compound & symmetry & functional & remark & result & measured \\
\hline
trigonal CaScAu2Pb2 & P-3m1, #164 & mBEEF & - & heat of formation -0.66 eV per atom & - \\
B19 VPt & - & optB88-vdW & - & average volume per atom 14.3 Å³/atom & VPt (P4/mmm): volume 14.08 Å³/atom (diffraction) \\
rhombohedral GaN & R3m, #160 & GGA-PBEsol & without LO-TO splitting & ω_max(Γ) 703 cm⁻¹ & GaN (F-43m): highest zone-centre phonon 552 cm⁻¹ \\
cubic BaSr3Mg4 & Im-3m, #229 & GGA-PBEsol & - & density 2.854 g/cm3; mean nearest-neighbor separation 3.609 Å; unit-cell parameter a 8.334 Å; average distance from Ba to its 8 nearest neighbors 3.609 Å; average distance from Sr to its 8 nearest neighbors 3.609 Å & - \\